{"formula": "Na2Bi2O2SSe", "sg": "No. 99", "xc": "DFT-PBEsol", "calculated smallest direct gap [eV]": 1.366}
{"formula": "ordered Ga0.8Al0.2N", "sg": "No. 82", "xc": "mBJ", "calculated smallest direct gap [eV]": 3.348, "lab value": "Ga0.8Al0.2N (alloy, wurtzite, P63mc): band gap = 3.88 eV (film, 295 K, optical transmission)"}
{"formula": "Sc3InN4", "sg": "I4/mmm", "case": "at 1.5 GPa", "xc": "DFT-HSE06", "calculated smallest direct gap [eV]": 1.796}
{"formula": "AcZn2PN4", "sg": "No. 121", "case": "biaxially strained by +2.25% in the (100) plane", "xc": "SCAN0", "calculated smallest direct gap [eV]": 3.898}
{"formula": "Mg2Cd4S3Se3", "sg": "P2/m", "xc": "DFT-HSE06", "calculated smallest direct gap [eV]": 1.464}
{"formula": "K4SiGeAs4", "sg": "No. 23", "xc": "DFT-r2SCAN", "calculated smallest direct gap [eV]": 1.355}
{"formula": "MgGeN2", "sg": "No. 122", "case": "at a pressure of 9 GPa", "xc": "DFT-HSE06", "calculated smallest direct gap [eV]": 4.351, "lab value": "MgGeN2 (Pna21): band gap = 4.28 eV (film, optical transmittance)"}
{"formula": "Na2LiInBr2Cl4", "sg": "No. 1", "case": "+0.8% strain applied along the [100] axis", "xc": "r²SCAN+D3(BJ)-ATM", "calculated smallest direct gap [eV]": 3.947}